AM05+U run on antiperovskite Sc3InN (Pm-3m) finished: volume = 17.3 Å³/atom; vs measured: volume = 17.60 Å³/atom (diffraction)
DFT (PBEsol) run on Ga3AlAs2P2 (Pmm2, no. 25) finished: energy of formation = -0.39 eV/atom
DFT-LDA run on LiLa2AuO2Se2 (P-4m2, no. 115) finished: elastic Debye temperature = 275.4 K
DFT (PBEsol) run on Sn5PbS2Se2Te2 (Amm2) finished: energy of formation = -0.38 eV/atom
r2SCAN meta-GGA run on AuPbAs (P3m1) finished: lowest optical phonon at the zone centre (negative if imaginary) = 46.27 cm⁻¹
HSE06 hybrid DFT run on HfCu4Zn (F-43m) finished: bulk modulus = 133 GPa
PET-OMat-S+D3(BJ) (machine-learned potential) run on Mg2Zn3O5 (I-4m2, no. 119), (001) biaxial strain, ε = -3% finished: mean lattice thermal conductivity at 300 K = 27.66 W/(m K), lattice thermal conductivity across the c axis at 300 K = 32.97 W/(m K), mean lattice thermal conductivity at 300 K with a single isotope of each element = 29.68 W/(m K)
r2SCAN meta-GGA run on Zn2SeTe (R3m), +3% biaxial strain in the (0001) plane finished: strain normal to the (0001) plane = -1.716 %
r²SCAN+D3(BJ)-ATM run on thortveitite-type Sc2Ge2O7 (C2/m, no. 12), (100) biaxial strain, ε = +3% finished: calculated smallest direct gap = 4.854 eV
DFT (PBEsol) run on SrCaIr2Fe2Si4 (C222, no. 21) finished: volume = 16.3 Å³/atom
r2SCAN meta-GGA run on Hf2AlN3 (Immm, no. 71) (remark: without LO-TO splitting) finished: top optical phonon = 664 cm-1
r2SCAN meta-GGA run on Rb2KInBr4 (P2/m, no. 10) finished: volume = 38.9 Å³/atom
HISS run on Ca2Co3Au (R-3m, no. 166), (10-10) biaxial strain, ε = -1% (remark: doubtful) finished: volume = 19.3 Å³/atom
r2SCAN meta-GGA run on In2Ga2N3Sb (R3m, no. 160) finished: density of states within about 0.2 eV of the Fermi level = 0.112 states/eV per atom
MVS run on NiSi (P213), on the lattice of NiGe (remark: doubtful: the average over energy may be far from the value at the Fermi level itself, and can even change the other way) finished: density of states within about 0.2 eV of the Fermi level = 0.370 states/eV per atom
DFT-LDA run on CsRbK2ZnP2 (R3m, no. 160) finished: energy of formation = -0.40 eV/atom
DFT (PBEsol) run on BaLiIn3 (I-4m2, no. 119) finished: energy of formation = -0.41 eV/atom
HSE06 hybrid DFT run on Ba2SrAl2MoO9 (P-3m1, no. 164) (remark: doubtful: it includes the strain energy of another functional's geometry) finished: energy of mixing from Sr3Al2MoO9 and Ba3Al2MoO9 in the P-3m1 structure = 6.065 meV/atom
N12 run on Tl2Ti2O7 (C2/m, no. 12) finished: mean electron mass = 0.91 m_e
HISS run on Ga2AlPSb2 (P3m1, no. 156), under biaxial strain of +2% in the (10-10) plane, other dimensions fixed (remark: doubtful) finished: calculated smallest direct gap = 0.236 eV
rVV10 run on PtSnS2Se2 (Pm), at 6 GPa (remark: without LO-TO splitting) finished: top optical phonon = 310 cm-1
DFT (PBEsol) run on Be4Si3CN8 (C2), -3.6% uniaxial strain along [001] finished: lowest optical phonon at the zone centre (negative if imaginary) = 187.0 cm⁻¹, mean electronic relative permittivity = 4.594, long-wavelength refractive index (mean over directions) = 2.143
CAM-B3LYP run on LaFeF6 (Fm-3m), +0.8% biaxial strain in the (110) plane finished: calculated band gap = 8.49 eV
PET-MAD-S 1.6+D3(BJ) (machine-learned potential) run on InBiCl6 (P312, no. 149) finished: bulk modulus = 12 GPa
SCAN run on Cs2KCuF6 (Fm-3m) finished: largest spin moment on one atom = 1.200 μB
HSE06 hybrid DFT run on In2GaAlSb4 (P3m1, no. 156) (remark: doubtful) finished: calculated band gap = 0.25 eV
DFT (PBEsol) run on MgZn2Hg3Se4Te2 (Cm, no. 8) finished: bulk modulus = 50 GPa
DFT (PBEsol) run on KTlS (P3m1, no. 156) finished: static permittivity = 9.9
r2SCAN meta-GGA run on MgZn3Se2Te2 (Pm, no. 6) finished: hole mass (harmonic mean over directions) = 0.274 m_e
DFT (PBEsol) run on Ga4PNSb2 (Pmm2) finished: energy of formation = -0.02 eV/atom
PBEsol+SOC run on CrC4 (P4/mnc, no. 128) finished: net moment = 0.47 μB/atom
DFT (PBEsol) run on rhombohedral BaBiO3, strained +2.25% in shear between [1-100] and [0001] (remark: doubtful: the cells may differ in a second way, such as a distortion that only some of them made, so their differences needn't come from the stated change) finished: lowest optical phonon at the zone centre (negative if imaginary) = 43.41 cm⁻¹